Simulation summary

With PBE+D3, we obtain for a (1 1 0) slab of B1 NaCl (4.0 Å thick) an electron affinity (EA) of 2.1 eV. When NaCl (Fm-3m) is measured, the electron affinity is 0.5 eV.
With rVV10, we obtain for selenium-site chlorine (Cl_Se) (next to 3 Nb) in NbWSe4 (space group No. 187) (1 out of 16) a length of lattice vector a of 3.414 Å, a c of 13.08 Å, an average bond length at the dopant site (3 nearest neighbors) of 2.610 Å and a ΔV_atom/V_atom of -0.585 %.
With WC, we obtain for a neutral strontium antisite on the lanthanum site (Sr_La) in SrLaGaO4 (space group No. 107) (supercell size: 35 atoms, reference: pure elements) (remark: doubtful: it includes the strain energy of another functional's geometry) an energy of formation of 3.3 eV.
With HSE06@PBE, we obtain for Bi2Sb2SeTe5 (space group Pm) a computed energy band gap of 0.6 eV.
With DFT-PBE, we obtain for a neutral vacant oxygen site (Va_O) (5-fold site) in orthorhombic YNiO3 perovskite (40-atom supercell) (remark: doubtful) a total magnetization of the cell of 8 Bohr magnetons.
Calculations on a (1 1 0) slab of MnCo2Ni (space group No. 25) (6.1 Å thick) with DFT-PBE yield an E_surf of 2.0 J/m^2.
With DFT-PBEsol, we obtain for a (10-10) slab of epsilon-TaN (space group No. 189) (12.0 Å thick) a density of states within about 0.2 eV of the Fermi energy of 0.348 states/eV per atom.
With PET-OMat-S+D3(BJ) (machine-learned potential), we obtain for C substituting for N (site 2 of 6) in GaAlN2 (space group Cm) (1 in 12) a ΔE_sub of 3.9 eV.
With DFT-PBE, we obtain for a (0 1 0) slab of TaMo5 (space group No. 65) (6.7 Å thick) an avg. NN distance r_NN of 2.712 Å, a film thickness (nucleus to nucleus) of 4.488 Å and a closest atom–atom distance of 2.672 Å.
Calculations on a neutral Sn vacancy in SnSi5 (space group P3m1) (24-atom cell) with DFT (LDA) yield a largest on-site spin moment of 0.000 Bohr magnetons.
With HSE06@PBE, we obtain for Cs2PdHgI6 (space group No. 139) a computed energy band gap of 1.6 eV.
With AM05, we obtain for AgSi4 (space group No. 69) a density of states at the Fermi energy of 0.296 states/eV per atom.
With DFT-PBEsol, we obtain for a (0001) slab of ilmenite-type MgSnO3 (space group No. 148) (18.8 Å thick) an electron affinity (EA) of 3.3 eV.
With PET-MAD-S 1.6 (machine-learned potential), we obtain for a (0001) slab of ThCd3 (space group No. 194) (7.3 Å thick) an E_surf of 1.1 J/m^2.
Calculations on a (11-20) slab of MoSiC2 (space group No. 186) (7.8 Å thick) with rev-vdW-DF2 yield a density of states within about 0.2 eV of the Fermi energy of 0.503 states/eV per atom.
With PET-OMat-S (machine-learned potential), we obtain for a neutral vacant silicon site (Va_Si) (site 2 of 2) in Pd2Si (space group No. 157) (27-atom simulation cell, Pd-rich chemical potentials) an energy of formation of 0.3 eV.
With PW91, we obtain for wolframite InTaO4 a computed energy band gap of 3.3 eV.
Calculations on a (1 0 0) slab of YAlSi (space group No. 63) (4.0 Å thick) with DFT-PBE yield a vacuum work function of 3.5 eV.
With DFT-HSE06, we obtain for the (100) surface of tetragonal SrTiO3 (space group I4/mcm) (5.5 Å film) a computed energy band gap of 4.8 eV. Experiment gives bulk SrTiO3 (perovskite, I4/mcm) a band gap of 3.22 eV (single crystal, 8 K, photoluminescence).
Calculations on a (0 1 0) slab of NiCu2 (space group No. 71) (8.8 Å thick) with PW91 (remark: doubtful) yield a density of states within about 0.2 eV of the Fermi energy of 0.751 states/eV per atom.
Calculations on a (1 0 0) slab of VNbO4 (space group No. 119) (3.9 Å thick) with DFT-PBEsol yield an avg. NN distance r_NN of 1.867 Å, a film thickness (nucleus to nucleus) of 2.502 Å and a closest atom–atom distance of 1.806 Å.
With DFT-r2SCAN, we obtain for a neutral As vacancy in In2PAs (space group P-4m2) (32-atom cell) a mean radial displacement of the defect's first coordination shell (positive outward) of -0.305 Å and a max. displacement of host atoms of 0.419 Å.
With DFT (LDA), we obtain for LiSc2Pt (space group No. 225) a density of states within about 0.2 eV of the Fermi energy of 0.739 states/eV per atom and a mean Fermi velocity ⟨v_F⟩ of 2.297 10⁵ m/s.
With WC, we obtain for TiVP4O14 (space group No. 1) (remark: doubtful: it includes the strain energy of another functional's geometry) a formation energy of -2.3 eV atom⁻¹.
Calculations on a neutral vacant scandium site (Va_Sc) (site 2 of 2) in Sc2InAlO6 (space group No. 146) (supercell size: 40 atoms, reference: pure elements) with BLYP (remark: doubtful: it includes the strain energy of another functional's geometry) yield an energy of formation of 12.8 eV.
With DFT-PBEsol, we obtain for a (1 1 0) slab of PdFe3 (space group No. 225) (4.1 Å thick) a density of states within about 0.2 eV of the Fermi energy of 0.987 states/eV per atom, a spin polarization around the Fermi energy of -63.50 % and a largest on-site spin moment of 2.930 Bohr magnetons.
With DFT-PBE, we obtain for a neutral Ga-on-Nb antisite in GaNb4Se8 (space group F-43m) (26-atom cell, from the pure elements) an energy of formation of 1.4 eV.
With DFT-r2SCAN, we obtain for Li3PSe4 (space group No. 121) a static dielectric constant of 7.
With DFT-PBE, we obtain for a (110)-oriented slab of AlP (≈10-Å-thick layer) a VBM depth below vacuum of 5.7 eV.
Calculations on selenium-site bromine (Br_Se) (next to 2 Nb and 1 W) in NbWS3Se (space group No. 1) (1 out of 4) with r2SCAN+D3(BJ) yield a density of states within about 0.4 eV of the Fermi energy of 0.364 states/eV per atom.
Calculations on the (11-20) surface of AgBiS2 (space group R-3m) (4.0 Å film) with DFT-PBEsol yield an avg. NN distance r_NN of 2.412 Å, a film thickness (nucleus to nucleus) of 2.046 Å and a closest atom–atom distance of 2.373 Å.
With DFT-PBE, we obtain for InGaAlAs3 (space group No. 44) a compression modulus of 59 GPa.